{"compound": "Bi2MgMnO6", "space_group": "C2/c, no. 15", "method": "r2SCAN+U", "maximum local magnetic moment [μ_B]": 2.60, "saturation magnetization [T]": 0.00, "energy gain of the FM state over the most stable alternative spin configuration [meV per magnetic atom]": -3}
{"compound": "Mn13Fe2", "space_group": "P-1", "method": "DFT (r2SCAN)", "maximum local magnetic moment [μ_B]": 3.71, "saturation magnetization [T]": 0.00, "absolute value of the spin polarization at EF [%]": 0.00}
{"compound": "AgF6Sn", "space_group": "P-1, no. 2", "method": "HSEsol", "maximum local magnetic moment [μ_B]": 0.67, "saturation magnetization [T]": 0.00, "energy gain of the FM state over the most stable alternative spin configuration [meV per magnetic atom]": -2}
{"compound": "rock-salt AsCe", "method": "DFT (r2SCAN)", "remark": "the magnetic order is undecided", "maximum local magnetic moment [μ_B]": 0.95, "saturation magnetization [T]": 0.00, "absolute value of the spin polarization at EF [%]": 0.00, "energy gain of the FM state over the most stable alternative spin configuration [meV per magnetic atom]": 0.0, "lab value": "ordered moment 0.8 μB (for Ce)"}
{"compound": "HfFe6Ga6", "space_group": "Immm", "method": "DFT (r2SCAN)", "maximum local magnetic moment [μ_B]": 2.53, "saturation magnetization [T]": 0.90, "absolute value of the spin polarization at EF [%]": 42, "energy gain of the FM state over the most stable alternative spin configuration [meV per magnetic atom]": 28}
{"compound": "Cr5S8", "space_group": "C2/m, no. 12", "method": "r2SCAN+rVV10", "remark": "the magnetic order is undecided", "maximum local magnetic moment [μ_B]": 2.59, "saturation magnetization [T]": 0.42, "absolute value of the spin polarization at EF [%]": 97, "energy gain of the FM state over the most stable alternative spin configuration [meV per magnetic atom]": -8}
{"compound": "Cu2FeSnTe4", "space_group": "I-42m, no. 121", "method": "DFT (r2SCAN)", "maximum local magnetic moment [μ_B]": 3.28, "saturation magnetization [T]": 0.00, "energy gain of the FM state over the most stable alternative spin configuration [meV per magnetic atom]": -25}
{"compound": "Co6InZn5", "space_group": "P2/m, no. 10", "method": "DFT (r2SCAN)", "remark": "the magnetic order is undecided", "maximum local magnetic moment [μ_B]": 1.59, "saturation magnetization [T]": 0.67, "absolute value of the spin polarization at EF [%]": 5}
{"compound": "Co3Sc2Ta", "space_group": "P-3m1, no. 164", "method": "r2SCAN+rVV10", "maximum local magnetic moment [μ_B]": 1.28, "saturation magnetization [T]": 0.28, "absolute value of the spin polarization at EF [%]": 67, "energy gain of the FM state over the most stable alternative spin configuration [meV per magnetic atom]": 84}
{"compound": "Ba2CoCu2O7Y", "space_group": "Ima2, no. 46", "method": "DFT (r2SCAN)", "maximum local magnetic moment [μ_B]": 2.65, "saturation magnetization [T]": 0.01, "absolute value of the spin polarization at EF [%]": 56, "energy gain of the FM state over the most stable alternative spin configuration [meV per magnetic atom]": -56}
{"compound": "Ti3Mn2Hg", "space_group": "P4/mmm", "method": "DFT (r2SCAN)", "maximum local magnetic moment [μ_B]": 2.89, "saturation magnetization [T]": 0.00, "absolute value of the spin polarization at EF [%]": 0.00, "energy gain of the FM state over the most stable alternative spin configuration [meV per magnetic atom]": -43}
{"compound": "BrCrCu6O8", "space_group": "Fm-3m, no. 225", "method": "r2SCAN+U", "remark": "the magnetic order is undecided", "maximum local magnetic moment [μ_B]": 2.11, "saturation magnetization [T]": 0.19, "absolute value of the spin polarization at EF [%]": 48, "energy gain of the FM state over the most stable alternative spin configuration [meV per magnetic atom]": -7}
{"compound": "NiTe2V", "space_group": "Pmna, no. 53", "method": "r2SCAN+rVV10", "maximum local magnetic moment [μ_B]": 1.72, "saturation magnetization [T]": 0.00, "absolute value of the spin polarization at EF [%]": 0.00, "energy gain of the FM state over the most stable alternative spin configuration [meV per magnetic atom]": -48}
{"compound": "Ba2CuO3", "space_group": "Immm, no. 71", "method": "r2SCAN+rVV10", "maximum local magnetic moment [μ_B]": 0.41, "saturation magnetization [T]": 0.00, "energy gain of the FM state over the most stable alternative spin configuration [meV per magnetic atom]": -51}
{"compound": "mu-Fe6Ta7", "method": "r2SCAN+rVV10", "maximum local magnetic moment [μ_B]": 2.25, "saturation magnetization [T]": 0.00, "absolute value of the spin polarization at EF [%]": 0.00, "energy gain of the FM state over the most stable alternative spin configuration [meV per magnetic atom]": -41}
{"compound": "CuMg3O4", "space_group": "Pm-3m, no. 221", "method": "hybrid DFT (HSE06)", "maximum local magnetic moment [μ_B]": 0.75, "saturation magnetization [T]": 0.00, "energy gain of the FM state over the most stable alternative spin configuration [meV per magnetic atom]": -90}